At the DFT (PBEsol) level, T-gadolinium tantalate shows a theoretical E<sub>gap</sub> of 3.56 eV.
According to DFT (PBEsol), HfTiAg (space group P4/mmm, tetragonal) has a volume per atom of 18.2 Å³/atom.
According to r2SCAN meta-GGA, LaZn2GeO (space group Cmcm) (on the lattice of LaZn2GeC) has a nearest-neighbor distance averaged over all atoms of 2.321 angstrom and a mean distance d<sub>avg</sub> of the 2 nearest atoms from the O site of 2.120 angstrom.
At the HSE06 hybrid DFT level, BeAg₂VSe₄ (beryllium silver vanadium selenide) (space group No. 82) (remark: doubtful) shows a theoretical E<sub>gap</sub> of 0.69 eV.
At the MACE-MPA-0 (machine-learned potential) level, CaTiGe<sub>2</sub>O<sub>7</sub> (space group C2, monoclinic) (biaxial ε<sub>∥</sub> = +0.5%, (001) plane) shows a volume per atom of 12.9 Å³/atom.
At the HSE06 hybrid DFT level, HfTa<sub>2</sub>TiO<sub>8</sub> (space group P2/m, monoclinic) (external pressure of 2.5 GPa) shows a highest spin magnetic moment among all atomic sites of 0.910 μ_B.
According to GFN1-xTB (tight binding), Ti<sub>3</sub>S<sub>4</sub>SeTe (space group P3m1, trigonal) (remark: doubtful: it relaxed to a cell whose proportions differ from the given one's by over 8%) has an average DOS within approximately ±0.2 eV of the Fermi level of 1.858 states/eV per atom.
At the HSE06 hybrid DFT level, Mg<sub>2</sub>Zn<sub>2</sub>S<sub>3</sub>Se (space group R3m, rhombohedral) shows a theoretical minimum direct band gap of 3.097 eV and a median optical transition energy E<sub>med</sub> of 7.597 eV.
According to DFT (PBEsol), Cu3AsS4 (space group Pm) has a volume per atom of 18.1 Å³/atom. In experiments on Cu3AsS4 (Pmn21), the volume is 18.27 Å³/atom (diffraction).
At the HSE06 hybrid DFT level, PbSrBiSbO<sub>6</sub> (space group F-43m, cubic) shows a ΔE<sub>f</sub> of -1.56 eV atom⁻¹.
At the DFT (PBEsol) level, Sc<sub>6</sub>Ru<sub>3</sub>Rh<sub>2</sub> (space group Immm, orthorhombic) shows a ΔE<sub>f</sub> of -0.63 eV atom⁻¹.
According to PET-OMat-S (machine-learned potential), VNi (space group P4/mmm, tetragonal) has a stiffness matrix element C44 of 124.1 GPa, a VRH Poisson's ratio of 0.304, a polycrystalline longitudinal sound velocity of 6.347 km s⁻¹, a shear sound speed (polycrystalline) of 3.365 km s⁻¹ and a Debye temperature from elastic constants of 491.0 K.